| crystal | symmetry | system | functional | result | lab value |
|---|---|---|---|---|---|
| hexagonal TiZrSnC | No. 187 | - | GGA-PBEsol | C33 260.9 GPa; C44 100.7 GPa; ν_H 0.228; longitudinal sound velocity v_l (polycrystalline) 6.195 km/s; polycrystalline shear wave velocity 3.676 km/s; Debye temperature from elastic wave velocities 480.3 K | - |
| trigonal SrLaCu₂P₂ | No. 164 | - | GGA-PBEsol | C33 132.7 GPa; C44 52.35 GPa; directionally averaged bare plasma frequency 2.499 eV; basal-plane Drude plasma energy ħω_p 3.011 eV; unscreened plasma frequency along c 0.781 eV; (ρλ)_avg over directions 27.75 10⁻¹⁶ Ω m² | - |
| tetragonal ordered Y₃CuAl₀.₅In₁.₅ | No. 107 | - | GGA-PBEsol | C33 97.22 GPa; C44 50.02 GPa; ν_H 0.281; longitudinal sound velocity v_l (polycrystalline) 4.346 km/s; polycrystalline shear wave velocity 2.397 km/s; Debye temperature from elastic wave velocities 278.4 K | - |
| tetragonal Rh₃AuAl₄ | No. 123 | - | GGA-PBEsol | C33 236.6 GPa; C44 88.61 GPa; ν_H 0.316; longitudinal sound velocity v_l (polycrystalline) 5.651 km/s; polycrystalline shear wave velocity 2.934 km/s; Debye temperature from elastic wave velocities 407.3 K | - |
| tetragonal CaPd₂PSb | No. 107 | - | GGA-PBEsol | C33 147.3 GPa; C44 32.92 GPa; directionally averaged bare plasma frequency 4.788 eV; basal-plane Drude plasma energy ħω_p 4.358 eV; unscreened plasma frequency along c 5.549 eV; (ρλ)_avg over directions 15.03 10⁻¹⁶ Ω m² | - |
| TiHfCN | I-4m2 | - | GGA-PBEsol | C33 559.9 GPa; C44 177.9 GPa; ν_H 0.202; longitudinal sound velocity v_l (polycrystalline) 7.423 km/s; polycrystalline shear wave velocity 4.539 km/s; Debye temperature from elastic wave velocities 674.5 K | TiHfCN (alloy, Fm-3m): Poisson's ratio = 0.21 (sound velocity) |
| hexagonal TiRuWN₃ | No. 174 | - | GGA-PBEsol | C33 855.4 GPa; C44 23.66 GPa; directionally averaged bare plasma frequency 3.619 eV; basal-plane Drude plasma energy ħω_p 3.052 eV; unscreened plasma frequency along c 4.544 eV; (ρλ)_avg over directions 13.50 10⁻¹⁶ Ω m² | - |
| hexagonal BaO | No. 194 | - | GGA-PBEsol | C33 114.2 GPa; C44 26.94 GPa; ν_H 0.392 | BaO (rock salt, Fm-3m): Poisson's ratio = 0.282 (280 K, adiabatic, Hill average of single-crystal constants, ultrasonic pulse) |
| trigonal BaMg₂O₃ | No. 164 | - | GGA-PBEsol | C33 256.5 GPa; C44 66.14 GPa; ν_H 0.285; longitudinal sound velocity v_l (polycrystalline) 6.063 km/s; polycrystalline shear wave velocity 3.324 km/s; Debye temperature from elastic wave velocities 472.7 K | - |
| tetragonal SrRhAl₄Si₂ | No. 123 | - | r²SCAN | C33 166.0 GPa; C44 65.80 GPa; ν_H 0.240; longitudinal sound velocity v_l (polycrystalline) 6.625 km/s; polycrystalline shear wave velocity 3.876 km/s; Debye temperature from elastic wave velocities 485.2 K | - |
| hexagonal ScAg₅ | No. 189 | - | GGA-PBEsol | C33 185.1 GPa; C44 27.30 GPa; directionally averaged bare plasma frequency 5.064 eV; basal-plane Drude plasma energy ħω_p 4.572 eV; unscreened plasma frequency along c 5.928 eV; (ρλ)_avg over directions 12.68 10⁻¹⁶ Ω m² | - |
| trigonal Sr₂TeCl₂ | No. 164 | - | DFT-LDA | C33 63.23 GPa; C44 28.52 GPa; ν_H 0.316; longitudinal sound velocity v_l (polycrystalline) 4.105 km/s; polycrystalline shear wave velocity 2.128 km/s; Debye temperature from elastic wave velocities 229.7 K | - |
| tetragonal CaNiPb | No. 129 | - | WC | C33 96.30 GPa; C44 13.11 GPa; ν_H 0.340; longitudinal sound velocity v_l (polycrystalline) 3.520 km/s; polycrystalline shear wave velocity 1.734 km/s; Debye temperature from elastic wave velocities 205.9 K | - |
| tetragonal Bi₂O₂Se | No. 139 | at 2.5 GPa | GGA-PBEsol | C33 143.2 GPa; C44 27.43 GPa; ν_H 0.317; longitudinal sound velocity v_l (polycrystalline) 3.962 km/s; polycrystalline shear wave velocity 2.050 km/s; Debye temperature from elastic wave velocities 261.9 K | Bi2O2Se (I4/mmm) at ambient pressure: Poisson's ratio = 0.36, longitudinal speed of sound = 3541 m/s, transverse speed of sound = 1.637 km/s |
| trigonal NaCaInF₆ | No. 143 | - | GGA-PBEsol | C33 134.4 GPa; C44 45.46 GPa; ν_H 0.291; longitudinal sound velocity v_l (polycrystalline) 5.633 km/s; polycrystalline shear wave velocity 3.057 km/s; Debye temperature from elastic wave velocities 448.8 K | - |
| V₂CSn MAX phase | No. 194 | - | SOGGA11 | C33 229.2 GPa; C44 69.38 GPa; ν_H 0.274; longitudinal sound velocity v_l (polycrystalline) 5.741 km/s; polycrystalline shear wave velocity 3.204 km/s; Debye temperature from elastic wave velocities 438.4 K | - |
| tetragonal Pt₂AgCu₃ | No. 123 | - | GGA-PBEsol | C33 205.3 GPa; C44 100.5 GPa; directionally averaged bare plasma frequency 6.649 eV; basal-plane Drude plasma energy ħω_p 6.821 eV; unscreened plasma frequency along c 6.290 eV; (ρλ)_avg over directions 8.585 10⁻¹⁶ Ω m² | - |
| As2SSe2 | R-3m | - | rVV10 | C33 46.59 GPa; C44 19.37 GPa; ν_H 0.246; longitudinal sound velocity v_l (polycrystalline) 4.004 km/s; polycrystalline shear wave velocity 2.324 km/s; Debye temperature from elastic wave velocities 269.4 K | - |
| tetragonal BaZnAl₃ | No. 107 | - | HSE | C33 92.84 GPa; C44 54.40 GPa; ν_H 0.182; longitudinal sound velocity v_l (polycrystalline) 5.186 km/s; polycrystalline shear wave velocity 3.234 km/s; Debye temperature from elastic wave velocities 374.2 K | - |
| rhombohedral ordered Cd₀.₂Hg₀.₂Zn₀.₆Se | No. 160 | - | GGA-PBEsol | C33 106.5 GPa; C44 18.45 GPa; ν_H 0.337; longitudinal sound velocity v_l (polycrystalline) 3.760 km/s; polycrystalline shear wave velocity 1.863 km/s; Debye temperature from elastic wave velocities 213.7 K | - |
| tetragonal ScRh₂Si₂ | No. 139 | - | vdW-DF2 | C33 240.8 GPa; C44 49.64 GPa; ν_H 0.303; longitudinal sound velocity v_l (polycrystalline) 5.958 km/s; polycrystalline shear wave velocity 3.169 km/s; Debye temperature from elastic wave velocities 413.3 K | - |
| TaSi2C3 | P3m1 | - | r²SCAN | C33 451.4 GPa; C44 69.17 GPa; ν_H 0.272; longitudinal sound velocity v_l (polycrystalline) 7.567 km/s; polycrystalline shear wave velocity 4.237 km/s; Debye temperature from elastic wave velocities 619.5 K | - |
| tetragonal ordered Ta₀.₅Nb₀.₅Ru₂Cu | No. 139 | - | GGA-PBEsol | C33 338.3 GPa; C44 162.2 GPa; ν_H 0.313; longitudinal sound velocity v_l (polycrystalline) 5.845 km/s; polycrystalline shear wave velocity 3.052 km/s; Debye temperature from elastic wave velocities 423.9 K | - |
| tetragonal CaNiAuSi₂ | No. 119 | - | HSE | C33 197.2 GPa; C44 55.96 GPa; ν_H 0.307; longitudinal sound velocity v_l (polycrystalline) 5.027 km/s; polycrystalline shear wave velocity 2.655 km/s; Debye temperature from elastic wave velocities 343.5 K | - |
| ScAlO3 | R-3 | - | r²SCAN | C33 349.2 GPa; C44 113.3 GPa; ν_H 0.288; longitudinal sound velocity v_l (polycrystalline) 9.541 km/s; polycrystalline shear wave velocity 5.204 km/s; Debye temperature from elastic wave velocities 800.3 K | ScAlO3 (perovskite, Pnma): longitudinal speed of sound = 10.08 km/s (isotropic aggregate), transverse speed of sound = 5.72 km/s (isotropic aggregate value) |
| trigonal MgCd₂Bi₂ | No. 164 | - | GGA-PBEsol | C33 68.22 GPa; C44 14.95 GPa; ν_H 0.429 | - |
| 4H-SiC | - | - | r²SCAN | C33 578.2 GPa; C44 173.0 GPa; ν_H 0.155; Vickers hardness (empirical model) 30.76 GPa; longitudinal sound velocity v_l (polycrystalline) 12.44 km/s; polycrystalline shear wave velocity 7.947 km/s | C33 = 565 GPa (hexagonal (4H, 6H), single crystal, one value given for both 4H and 6H), C44 = 163 GPa (4H, 300 K), Poisson's ratio = 0.14 (4H), Knoop hardness = 23.98 GPa (4-layer polytype, ceramic, 300 g load, mixed 4H/6H, powder with 1.69 wt% O), longitudinal speed of sound = 13.5 km/s (4H); SiC (phase not stated): transverse speed of sound = 7.27 km/s |
| tetragonal PtCu₄ | No. 87 | - | GGA-PBEsol | C33 232.4 GPa; C44 85.05 GPa; ν_H 0.363; longitudinal sound velocity v_l (polycrystalline) 4.666 km/s; polycrystalline shear wave velocity 2.162 km/s; Debye temperature from elastic wave velocities 315.2 K | - |
| Sc2RuPd | P4/mmm | - | r²SCAN | C33 232.9 GPa; C44 51.78 GPa; ν_H 0.301; longitudinal sound velocity v_l (polycrystalline) 5.509 km/s; polycrystalline shear wave velocity 2.940 km/s; Debye temperature from elastic wave velocities 380.4 K | - |
| tetragonal ordered ZrCuGe₀.₅Si₀.₅As | No. 115 | - | GGA-PBEsol | C33 190.6 GPa; C44 85.01 GPa; ν_H 0.248; longitudinal sound velocity v_l (polycrystalline) 5.800 km/s; polycrystalline shear wave velocity 3.357 km/s; Debye temperature from elastic wave velocities 440.9 K | - |
| tetragonal ordered Nb₀.₂₅Ta₀.₇₅ | No. 131 | - | HSE | C33 253.9 GPa; C44 58.79 GPa; ν_H 0.356; longitudinal sound velocity v_l (polycrystalline) 4.500 km/s; polycrystalline shear wave velocity 2.127 km/s; Debye temperature from elastic wave velocities 269.5 K | Nb0.25Ta0.75 (alloy, Im-3m): Debye temperature = 260 K |
| rhombohedral La₄Cd₃Ga | No. 166 | - | GGA-PBEsol | C33 96.59 GPa; C44 15.56 GPa; ν_H 0.340; longitudinal sound velocity v_l (polycrystalline) 3.264 km/s; polycrystalline shear wave velocity 1.608 km/s; Debye temperature from elastic wave velocities 177.1 K | - |